First-principles data

Formula  Symmetry  Functional  Remark  Volume [Å³/atom]  experimental value
monoclinic Y₂CBr₂  C2/m, No. 12  r²SCAN+D3(BJ)  -  23.6  -
monoclinic LaAs₂  P2₁/c, No. 14  PET-MAD-S 1.6+D3(BJ) (machine-learned potential)  -  25.0  LaAs2 (Cc): volume = 24.90 Å³/atom (295 K, diffraction)
Pb2CGe  R3m  r²SCAN  -  25.2  -
HfZrTiPtS8  P2/m  HSE06+D3  -  21.1  -
orthorhombic Co₃PdNi  Cmcm, No. 63  EAM (force field)  -  12.0  -
tetragonal Pt₄Ag  I4/m, No. 87  HSE06  -  15.6  -
rhombohedral ordered GaAs₀.₃₇₅P₀.₁₂₅Sb₀.₅  R3̄m, No. 166  GGA-PBEsol  -  20.6  -
monoclinic ordered Zr₀.₅Ti₀.₅I₂.₅Br₀.₅  Cm, No. 8  r²SCAN+D3(BJ)  -  36.4  -
TiHg  P4/mmm  PET-OMat-S (machine-learned potential)  -  18.9  volume = 18.29 Å³/atom (diffraction)
orthorhombic CeAu₂Ge₂  Fmmm, No. 69  SevenNet-l3i5 (machine-learned potential)  -  21.0  -
tetragonal Sc₃Ru₂Ni  P4/mmm, No. 123  vdW-DF2  -  17.3  -
Mg4ZnSTeSe3  P1  HSE06  -  26.1  -
CaAg2SnS4  I-42m  MACE-MPA-0+D3(BJ) (machine-learned potential)  doubtful: it relaxed to a cell whose proportions differ from the given one's by over 8%  24.7  -
cubic ZrPtNi₄  F4̄3m, No. 216  GGA-PBEsol  -  12.5  -
monoclinic CoPt₂Ge₄  C2/m, No. 12  r²SCAN+rVV10  -  15.8  -
rhombohedral Co₄PtNi₂  R3m, No. 160  MACE-MPA-0 (machine-learned potential)  -  11.9  -